Calculated properties

Mg2PbHg4Se7 in R3m, external pressure of 2 GPa / DFT (PBEsol) / volume per atom: 28.3 Å3/atom
RbFeCl3 in Pm-3m / MS1 / net magnetic moment μ: 0.00 μB/atom
ScTiCoZn in P4mm / MACE-MPA-0 (machine-learned potential) / formation energy from the elements: -0.34 eV per atom
LiBaTeF in P4/nmm / DFT (PBEsol) / formation energy from the elements: -2.33 eV per atom
C6H11Cl3O2 in P2_1/c / DD-RSH-CAM / computed lowest direct bandgap: 10.04 eV
Pb3NiN2O in P4/mmm / TM / density of states within about 0.2 eV of the Fermi energy: 0.481 states/eV per atom / DOS spin polarization near EF: -29.73 % / maximum local spin moment: 0.547 μ_B
VAg2 in Cmcm / MACE-MPA-0 (machine-learned potential) / Hill-averaged shear modulus GH: 34.15 GPa / Young's modulus (Voigt–Reuss–Hill average): 90.37 GPa / highest Γ-point phonon frequency of the simulation cell: 172.7 cm^-1 / Poisson's ratio (Voigt–Reuss–Hill average): 0.323 / polycrystalline longitudinal sound velocity: 3.876 km s⁻¹ / vt (polycrystal): 1.981 km s⁻¹
RhNiPt2Al4 in Imm2 / hybrid DFT (HSE06) / computed energy band gap: 0.00 eV
ZnCN2 in P63/mmc / DFT (r2SCAN) / mass per unit volume: 4.116 g/cm3 / average distance from each atom to its closest neighbor: 1.465 Å / a-axis lattice constant: 3.239 Å / c lattice constant: 9.361 Å / avg. NN distance at the Zn site (6 neighbors): 2.176 Å
CuTa2O6 in P-42_1m / TPSSh / computed energy band gap: 1.58 eV; vs expt.: CuTa2O6 (phase not stated): band gap = 2.4 eV (approximate)
CoIn3Sb3 in Fmm2 / PET-OMat-S (machine-learned potential) / formation energy from the elements: 0.19 eV per atom
MgAg2TeSe4 in Imma / TM (remark: doubtful: it includes the strain energy of another functional's geometry) / formation energy from the elements: -0.31 eV per atom
NiAs-type IrSn / OFR2 / volume per atom: 19.2 Å3/atom; vs expt.: volume = 19.05 Å³/atom (diffraction)
TiIr5 in F-43m / DFT-LDA / density of states within about 0.2 eV of the Fermi energy: 1.422 states/eV per atom
ScOF in Pmmn / HSE06+D3 / computed energy band gap: 6.53 eV
Nb6CuAsP in P-6 / r2SCAN+SOC / density of states within about 0.2 eV of the Fermi energy: 0.842 states/eV per atom
MnFe3Co2Ni2 in Amm2, external pressure of 20 GPa / DFT (PBEsol) / volume per atom: 9.8 Å3/atom
Ru2CoNiSi4 in Cmmm, +1% biaxial strain parallel to (010) / DFT (r2SCAN) / longest Ni–X distance (X = first-shell neighbor): 2.482 Å / lattice strain perpendicular to the (010) planes: -1.336 %
AlGa3P2As2 in Cm / MACE-MPA-0 (machine-learned potential) / volume per atom: 22.2 Å3/atom
Ta5Mn4Ni in P4/mmm, +1% biaxial strain parallel to (001) / DFT (PBEsol) / density of states within about 0.2 eV of the Fermi energy: 0.616 states/eV per atom / total energy per atom referenced to zero strain: 3.277 meV atom⁻¹ / average in-plane stress (σxx + σyy)/2 (tensile > 0): 3.554 GPa
C3H5N9 in P-1, at 3 GPa / r2SCAN+D3(BJ) / volume per atom: 8.4 Å3/atom; vs expt.: C3H5N9 (P-1) at ambient pressure: volume = 9.92 Å³/atom (150 K, diffraction)
LaBi2O4I in P4/mmm / hybrid DFT (HSE06) / computed energy band gap: 2.03 eV
InGaP2 in R3m, R3m order with 38% unlike pairs / DFT (PBEsol) / volume per atom: 22.7 Å3/atom
NiTlSe in C2/m / hybrid DFT (HSE06) / computed energy band gap: 0.00 eV